Simulation summary

When AlInP$_2$ in No. 115 (on the lattice of GaAlP2) is calculated with MACE-MPA-0+D3(BJ) (machine-learned potential), the C$_{44}$ is 47.43 GPa. We ran PET-OMAD-S (machine-learned potential) on TaNbC2 in C2/c and found that its ΔE$_f$ is -0.66 eV/atom. When BaO$_6$PbZr$_2$ in No. 25 (+1.5% biaxial strain in the (001) plane) is calculated with vdW-DF (remark: doubtful), the harmonic average of the effective mass of holes over crystal directions is 1.681 m₀. When Co$_2$MnPb$_2$Ru in No. 164 (-0.75% uniaxial strain along [1-100]) is calculated with GGA-PBE, the mean density of states in a window of roughly ±0.2 eV centred on E$_F$ is 0.578 states/eV per atom, the spin polarization around the Fermi energy is 16.44 %, the maximum spin magnetic moment on a single atom is 3.449 μB, the strain energy is 0.371 meV/atom and the σ$_{uniaxial}$ (tensile > 0) is -0.933 GPa. We ran GGA-PBE on a sheet of Mn2SbPSe6 (remark: not the ground state) and found that its magnetization M is 0.81 μ_B/atom. When CoMnNiPt in No. 47 (-1.5% biaxial strain in the (001) plane) is calculated with GGA-PBEsol, the unit-cell edge length a is 3.534 Å, the lattice constant b is 3.556 Å, the cell length c is 3.720 Å, the mass density is 13.06 g cm⁻³, the average nearest-neighbor distance ⟨d$_{NN}$⟩ is 2.507 Å and the min. Pt–1NN distance is 2.507 Å. We ran PBE+D3(BJ) on WMo3S8 in Imm2 (+1.6% biaxial strain in the (010) plane) and found that its unit-cell edge length a is 3.200 Å, its lattice constant b is 24.04 Å, its cell length c is 5.543 Å, its mass density is 5.671 g cm⁻³, its average nearest-neighbor distance ⟨d$_{NN}$⟩ is 2.411 Å and its min. S–1NN distance is 2.408 Å. We ran r2SCAN meta-GGA on 3R-GaSe (+1.2% biaxial strain in the (0001) plane) and found that its electron effective mass m* is 0.14 m₀. In experiments on unstrained GaSe (phase not stated), the electron mass is 0.5 m_e (in the basal plane). When InN$_2$Sc in No. 166 (-4.5% uniaxial strain along [0001], other dimensions held) is calculated with GGA-PBEsol, the static ε$_r$ is 35.4. We ran GGA-PBE on MnP-type AsFe (+1.5% biaxial strain in the (100) plane, other dimensions held) (remark: doubtful) and found that its mean density of states in a window of roughly ±0.2 eV centred on E$_F$ is 0.229 states/eV per atom. We ran r2SCAN meta-GGA on AlNb$_3$PtTa$_3$ in No. 146 (+2.25% biaxial strain in the (0001) plane, other dimensions held) and found that its average nearest-neighbor distance ⟨d$_{NN}$⟩ is 2.684 Å, its min. Pt–1NN distance is 2.897 Å and its longest Pt–neighbour distance in the first coordination sphere is 2.954 Å. We ran GGA-PBE on CoFe$_2$Ni$_2$Pt$_5$ in No. 99 (+0.5% biaxial strain in the (100) plane) and found that its magnetization M is 1.08 μ_B/atom. When high quartz (O$_2$Si) (+1.5% uniaxial strain along [1-100]) is calculated with r2SCAN meta-GGA (remark: doubtful), the harmonic average of the effective mass of holes over crystal directions is 2.457 m₀. When zinc-blende InP in F-43m (+2% biaxial strain in the (001) plane) is calculated with DFT-LDA, the strain energy is 5.572 meV/atom and the mean in-plane normal stress in the tension-positive convention is 1.736 GPa. We ran rev-vdW-DF2 on BN in No. 42 (-3% uniaxial strain along [010], other dimensions held) and found that its lowest ω$_{opt}$(Γ) (< 0 if imaginary) is 737.4 cm^-1. We ran AM05 on BiO$_3$Sc in No. 99 (at 5 GPa) (remark: doubtful: it includes the strain energy of another functional's geometry) and found that its H − H(R3c) is 104.5 meV/atom. We ran GGA-PBE on BeGa$_2$O$_4$ in No. 11 and found that its lowest ω$_{opt}$(Γ) (< 0 if imaginary) is 76.02 cm^-1. We ran HSE06@PBE on O$_6$TeW in No. 148 (+3% biaxial strain in the (0001) plane, other dimensions held) and found that its calculated VBM–CBM gap is 2.76 eV. When Ag$_2$CuLiSe$_2$ in No. 187 is calculated with HSEsol, the calculated VBM–CBM gap is 0.00 eV. We ran GGA-PBEsol on Ag$_7$LiO$_4$ in No. 12 (+3% biaxial strain in the (100) plane) and found that its longest Ag–neighbour distance in the first coordination sphere is 2.067 Å and its ε$_{zz}$ (z normal to the (100) plane) is -5.118 %. When H$_4$O$_3$Sr in No. 26 (+0.8% biaxial strain in the (100) plane) is calculated with PBE+D3(BJ), the electron effective mass m* is 0.48 m₀. When Rb4Ca3CdCl12 in Im-3m (+1.5% uniaxial strain along [001]) is calculated with PET-MAD-S 1.6 (machine-learned potential), the atomic volume is 30.6 Å³/atom. When Gd$_2$GeSi in No. 38 (+1.6% biaxial strain in the (001) plane) is calculated with GGA-PBEsol, the unit-cell edge length a is 3.945 Å, the lattice constant b is 4.339 Å, the cell length c is 10.57 Å, the mass density is 7.618 g cm⁻³, the average nearest-neighbor distance ⟨d$_{NN}$⟩ is 2.781 Å and the min. Si–1NN distance is 2.584 Å. When Pt$_4$S$_3$Se$_5$ in No. 156 (+1.5% shear strain between [0001] and [1-100]) is calculated with rev-vdW-DF2, the mean density of states in a window of roughly ±0.4 eV centred on E$_F$ is 0.219 states/eV per atom, the strain energy is 0.468 meV/atom and the τ$_{shear}$ is 0.503 GPa. When Ta3MoSi4 in Pm is calculated with SCAN, the mean density of states in a window of roughly ±0.2 eV centred on E$_F$ is 0.504 states/eV per atom. We ran GGA-PBE on HfN$_3$Ti$_2$ in No. 12 (-3% biaxial strain in the (001) plane) and found that its atomic volume is 9.9 Å³/atom. When rhombohedral GeTe (-0.8% biaxial strain in the (0001) plane) is calculated with GGA-PBEsol, the unit-cell edge length a is 4.130 Å, the cell length c is 10.56 Å, the mass density is 6.394 g cm⁻³, the average nearest-neighbor distance ⟨d$_{NN}$⟩ is 2.818 Å, the min. Ge–1NN distance is 2.818 Å and the longest Ge–neighbour distance in the first coordination sphere is 3.124 Å. Experiment gives unstrained GeTe (R3m) a = 4.162, c = 10.672 Å (polycrystal, 295 K, XRD) and a density of 6.2 g/cm³. We ran GGA-PBEsol on Co$_8$Ta$_3$Ti in No. 115 (-2% biaxial strain in the (001) plane) and found that its mean density of states in a window of roughly ±0.4 eV centred on E$_F$ is 1.368 states/eV per atom, its spin polarization around the Fermi energy is -8.97 %, its maximum spin magnetic moment on a single atom is 0.280 μB and its mean in-plane normal stress in the tension-positive convention is -9.184 GPa. When HgMg$_2$S$_5$Sn$_2$ in No. 139 (on the lattice of Mg2PbSn2S5) is calculated with GGA-PBE, the mean density of states in a window of roughly ±0.2 eV centred on E$_F$ is 0.204 states/eV per atom. When MnS in R-3m (-3.6% biaxial strain in the (0001) plane) is calculated with GGA-PBEsol, the magnetization M is 0.00 μ_B/atom. We ran vdW-DF on Ga$_2$In$_2$SSe$_3$ in No. 156 and found that its atomic volume is 30.3 Å³/atom. When BiHgS$_2$ in No. 156 is calculated with PET-OMAD-S (machine-learned potential), the ΔE$_f$ is -0.02 eV/atom.